According to DFT-PBEsol, K$_2$ScSbTe$_3$S [Pm] has a mean electronic relative permittivity of 9.700 and a long-wavelength refractive index (mean over directions) of 3.115.
At the DFT-PBEsol level, BaSr$_2$TiSn$_2$O$_9$ [P3m1] shows a shear modulus (Hill average) of 97.05 GPa, a Young's modulus (Hill average) of 243.2 GPa, a highest zone-centre vibration of the computed cell of 791.8 cm⁻¹, a Poisson's ratio (Hill average) of 0.253, a longitudinal speed of sound in a polycrystal of 6.828 km/s and a transverse speed of sound in a polycrystal of 3.928 km/s.
According to DFT-r2SCAN, Cr$_6$PdPtN$_2$ (chromium palladium platinum nitride) [Fm$\bar{3}$m] (remark: doubtful: the cells may be in different spin or electronic states, so their differences needn't come from the stated change; without LO-TO splitting) has a top optical phonon of 672 cm⁻¹.
At the DFT-HSE06 level, AlGaPBi [Cc] shows an energy of formation of -0.3 eV per atom.
According to SevenNet-0 (machine-learned potential), HfPtNiCu [Pmmm] (remark: without LO-TO splitting) has a top optical phonon of 190 cm⁻¹.
According to MACE-MPA-0 (machine-learned potential), Li$_5$PSe [P4/mmm] has a shear modulus (Hill average) of 30.95 GPa, a Young's modulus (Hill average) of 74.49 GPa, an elastic constant C11 of 94.26 GPa, an elastic constant C12 of 1.23 GPa, an elastic constant C13 of 30.21 GPa and an elastic constant C33 of 65.00 GPa.
At the DFT-HSE06 level, tetragonal TaNi$_3$ (-3.6% equibiaxial strain in (001)) shows a lowest optical phonon at the zone centre (negative if imaginary) of 151.8 cm⁻¹.
At the HISS level, Ni$_2$CuAuSn$_8$ intermetallic [I4/mmm] shows a volume of 22 Å³ per atom.
At the WC level, KRhS$_2$ (potassium rhodium sulfide) [P$\bar{3}$m1] shows a volume of 20 Å³ per atom.
According to DFT-HSE06, TaNb$_2$Si$_2$ (tantalum niobium silicide) [P4/mbm] has an elastic constant C33 of 331.1 GPa, an elastic constant C44 of 147.2 GPa, a highest zone-centre vibration of the computed cell of 484.0 cm⁻¹, a Poisson's ratio (Hill average) of 0.252, a longitudinal speed of sound in a polycrystal of 6.584 km/s and a transverse speed of sound in a polycrystal of 3.791 km/s.
According to DFT-r2SCAN, Mg2Si [P4/nmm] has an energy of formation of -0.1 eV per atom. Measurements on Mg2Si (Fm-3m) find a formation enthalpy of -67 kJ/mol.
At the SevenNet-0 (machine-learned potential) level, TiNbAu intermetallic [P4/nmm] shows a volume of 18 Å³ per atom.
According to DFT (LDA), ScRhAu$_2$ intermetallic [P4/mmm] has a density of states within about 0.2 eV of the Fermi level of 0.165 states/eV per atom.
At the DFT (LDA) level, HfIr$_2$Ga intermetallic [I4/mmm] (-0.8% equibiaxial strain in (001)) shows a density of states within about 0.2 eV of the Fermi level of 0.245 states/eV per atom, a mean Fermi velocity of 8.572 10⁵ m/s, an energy relative to the unstrained cell of 2.239 meV/atom and a mean in-plane stress, positive in tension of -2.622 GPa.
According to DFT-PBEsol, Ca$_4$Zn$_2$SbAsBi$_2$ [Cm] has a shear modulus (Hill average) of 26.37 GPa, a Young's modulus (Hill average) of 65.35 GPa, a Poisson's ratio (Hill average) of 0.239, a longitudinal speed of sound in a polycrystal of 3.690 km/s, a transverse speed of sound in a polycrystal of 2.160 km/s and an elastic Debye temperature of 238.8 K.
According to DFT (LDA), CdMgSTe [Pmm2] (-2.25% equibiaxial strain in (100)) has a theoretical smallest direct gap of 0.723 eV.
According to MACE-MPA-0 (machine-learned potential), Mg$_{10}$GdY intermetallic [C2/m] has a volume of 25 Å³ per atom.
At the DFT-r2SCAN level, MnRhCoSi (manganese rhodium cobalt silicide) [F$\bar{4}$3m] shows a net moment of 1.3 μB per atom.
At the DFT-PBEsol level, 4H-SiC [P63mc] (+0.5% biaxial strain in the (10-10) plane) shows a lowest optical phonon at the zone centre (negative if imaginary) of 187.6 cm⁻¹, a mean lattice thermal conductivity at 300 K of 384.0 W/(m K), a lattice thermal conductivity across the c axis at 300 K of 410.8 W/(m K), a lattice thermal conductivity along the c axis at 300 K of 330.3 W/(m K) and a mean lattice thermal conductivity at 300 K with a single isotope of each element of 430.8 W/(m K). Experiment gives SiC (4H, P63mc) a thermal conductivity of 4.8 W/(cm K) (single crystal, 5e+15 carriers per cm³, in the basal plane, 298 K, n-type, steady-state temperature difference). Experiment gives unstrained SiC (4H, P63mc) a thermal conductivity of 5 W/(cm K) and a thermal conductivity of 345 W/(m K) (single crystal, along c, 300 K, semi-insulating).
According to DFT-r2SCAN, Zr$_2$TiCu intermetallic [P4/mmm] (+1% equibiaxial strain in (100)) has a lattice constant c of 7.883 Å, a density of 6.440 g/cm³, a mean distance to the nearest neighbour of 2.907 Å, a shortest distance from Cu to its first shell of neighbours of 2.865 Å, a longest distance from Cu to its first shell of neighbours of 3.129 Å and a strain normal to the (100) plane of -0.827 %.
At the DFT (LDA) level, face-centered cubic aluminum shows an elastic constant C44 of 39.77 GPa and a highest zone-centre vibration of the computed cell of 324.4 cm⁻¹. As measured, it has a C44 of 28.5 GPa (fcc).
According to PET-MAD-S 1.6 (machine-learned potential), Hg$_6$S$_2$Te$_3$Se [Cm] (in the Cd$_6$S$_2$Te$_3$Se lattice) (remark: without LO-TO splitting) has a top optical phonon of 248 cm⁻¹.
According to DFT-HSE06, SrPtP$_2$ (strontium platinum phosphide) [P2/m] has a lowest optical phonon at the zone centre (negative if imaginary) of 87.22 cm⁻¹.
At the DFT-HSE06 level, Re9C2N [P-62m] shows an energy of formation of -0.1 eV per atom.
According to WC, SrZnPdGe$_2$ (strontium zinc palladium germanide) [I$\bar{4}$m2] has a density of states within about 0.2 eV of the Fermi level of 0.328 states/eV per atom.
At the DFT-PBEsol level, B$_4$N$_2$PAs [Pmm2] shows a volume of 9 Å³ per atom.
At the DFT-r2SCAN level, Pt2Cu3 [R-3m] (+2.4% biaxial strain in the (0001) plane, other dimensions held) (remark: without LO-TO splitting) shows a top optical phonon of 228 cm⁻¹.
At the DFT-HSE06 level, Ru$_2$PtNi intermetallic [Cmmm] shows a bulk modulus of 301 GPa.
At the DFT-PBEsol level, RuCo$_5$ intermetallic [Cmmm] shows a volume of 11 Å³ per atom.
According to DFT-HSE06, Cs3FCl2 [P-3m1] has a volume of 38 Å³ per atom.
According to DFT-r2SCAN, TaSi (tantalum silicide) [I4$_1$md] has an energy of formation of -0.1 eV per atom.
According to r2SCAN+D3(BJ), In$_3$AuO$_6$ (indium gold oxide) [P$\bar{1}$] has a theoretical band gap of 1.7 eV.